We ran HSE06 hybrid DFT on indium(III) phosphate (space group #141) and found that its theoretical band gap is 5.11 eV. In the lab, InPO4 (orthorhombic, Cmcm) shows a band gap of 4.5 eV.
When Ca4SrBaP4 (space group #12) is calculated with mBEEF, the formation energy is -1.31 eV per atom.
When Au2Na4PAs (space group #38) is calculated with DFT (PBEsol), the formation energy is -0.46 eV per atom.
We ran DD-RSH-CAM+SOC on RbAg2AuS2 (space group C2/m) and found that its theoretical E_g (direct) is 3.659 eV.
When SnIn2Te5 (space group #1) is calculated with PET-MAD-S 1.6 (machine-learned potential), the lowest ω_opt(Γ) (< 0 if imaginary) is 32.47 cm-1.
We ran DFT (PBEsol) on Ca5Se4Te (space group #87) and found that its Debye temperature Θ_D from the average sound velocity is 312.8 K.
We ran PET-OMat-S (machine-learned potential) on EuLa2Ga3 (space group P4/mmm) and found that its lowest ω_opt(Γ) (< 0 if imaginary) is 59.27 cm-1.
When AlGa2PSb2 (space group #119) is calculated with HSE06 hybrid DFT, the lowest ω_opt(Γ) (< 0 if imaginary) is 53.53 cm-1.
We ran PET-OMat-S (machine-learned potential) on Ti4Ru (space group R-3m) and found that its formation energy is -0.33 eV per atom.
We ran HSE06 hybrid DFT on calcium peroxide (space group #205) and found that its theoretical E_g (direct) is 5.832 eV.
We ran r2SCAN meta-GGA on AuCu (space group #164) and found that its cell volume per atom is 14.9 Å³/atom. As measured, AuCu (P4/mmm) has a volume of 14.39 Å³/atom (diffraction).
We ran HSE06 hybrid DFT on Co2YGe2 (space group #139) (-1.5% biaxial strain parallel to (001)) and found that its cell volume per atom is 15.1 Å³/atom.
When Ni2Ru2Mo (space group #107) (+1.5% [001]/[110] shear strain) is calculated with DFT-LDA, the average DOS within approximately ±0.2 eV of the Fermi level is 1.198 states/eV per atom.
We ran PBEsol+D3(BJ) on rhombohedral perovskite LAO and found that its theoretical band gap is 3.92 eV. Experimentally, it has a band gap of 5.6 eV (single crystal, optical measurement).
We ran SG4 on BaAlGeF (space group P4/nmm) (remark: without LO-TO splitting) and found that its maximum zone-center phonon frequency (no LO-TO splitting) is 319 cm-1.
When Ga3As2Sb (space group #157) is calculated with r²SCAN0, the theoretical E_g (direct) is 1.343 eV.
We ran r2SCAN meta-GGA on copper germanide (space group #194) and found that its ρ_ab (phonon-limited, 300 K) is 8.086 μΩ-cm, its e-ph resistivity at room temperature (I ∥ c) is 6.796 μΩ-cm, its e-ph coupling constant is 0.303 and its electronic mean free path ℓ at room temperature is 13.02 nm.
When InRaO6I (space group #149) is calculated with DFT (PBEsol), the B_0 is 81 GPa.
When Pd9InSn2 (space group P-3m1) is calculated with DFT-LDA (remark: doubtful: it includes the strain energy of another functional's geometry), the formation energy is -0.49 eV per atom.
We ran r2SCAN meta-GGA on CaBaO4 (space group #65) and found that its theoretical band gap is 3.04 eV.
When ferroelectric LN (+1% biaxial strain parallel to (0001)) is calculated with HSE06 hybrid DFT, the theoretical band gap is 5.02 eV. In experiments on unstrained LiNbO3 (R3c), the optical gap is 3.91 eV (UV absorption edge at an absorption coefficient of 20 cm-1).
We ran DFT (PBEsol) on Ruddlesden-Popper strontium orthotitanate (+1.5% [100]/[001] shear strain) and found that its static k value is 63.2. In experiments on unstrained Sr2TiO4 (Ruddlesden-Popper n=1, I4/mmm), the static permittivity is 37.4 (ceramic, 300 K, dielectric measurement).
When Ti2CoAl3 (space group R-3m) is calculated with HSE06 hybrid DFT, the cell volume per atom is 14.5 Å³/atom.
We ran HSE06 hybrid DFT on Pd3Se2 (space group R32) (at 7.5 GPa) and found that its theoretical band gap is 0.00 eV.
We ran DFT-LDA on GaMg2Si (space group #38) (uniaxial [100] strain of -0.75%) and found that its average DOS within approximately ±0.2 eV of the Fermi level is 0.222 states/eV per atom, its average v_F is 8.341 10⁵ m/s, its strain energy is 0.417 meV/atom and its σ (uniaxial, tension positive) is -0.937 GPa.
We ran PBEsol on HSE06 bands + SOC on β-lithium antimonide (+1% biaxial strain parallel to (001)) and found that its spherically averaged electron mobility μ_n (300 K) is 140.0 cm²/Vs, its mean mobility of electrons parallel to the strained plane at room temperature is 164.9 cm²/Vs and its μ_e at room temperature (⊥ strained plane) is 90.02 cm²/Vs.
When GaSbAs2 (space group #166) is calculated with HSE06 hybrid DFT, the B_0 is 78 GPa.
When NiHf2La (space group #123) is calculated with vdW-DF-cx, the average DOS within approximately ±0.2 eV of the Fermi level is 1.204 states/eV per atom.
When Ir3Te8 (space group R-3) is calculated with PET-OMAD-S (machine-learned potential), the cell volume per atom is 24.1 Å³/atom.
We ran r2SCAN meta-GGA on Ti4Zr4SiGe3 (space group #107) and found that its formation energy is -0.82 eV per atom.
When Ca3CdO4 (space group Pmmm) (-1% biaxial strain in the (001) plane) is calculated with r2SCAN meta-GGA, the cell volume per atom is 13.4 Å³/atom.
We ran r2SCAN meta-GGA on BiFeLa3 (space group #160) (+2% biaxial strain parallel to (0001)) and found that its lowest ω_opt(Γ) (< 0 if imaginary) is -78.01 cm-1.